Simulation summary

compound, space group, system, theory, cell volume per atom [Å3/atom], measured
3R-silver aluminum oxide, -, -, PBE+U, 11.4, AgAlO2 (P63/mmc): volume 11.09 Å³/atom (diffraction)
ordered Sn₀.₂₅Ge₀.₂₅Si₀.₅O₂, "Cmm2, #35", +1.2% [100] uniaxial strain, DFT-PBEsol, 9.3, -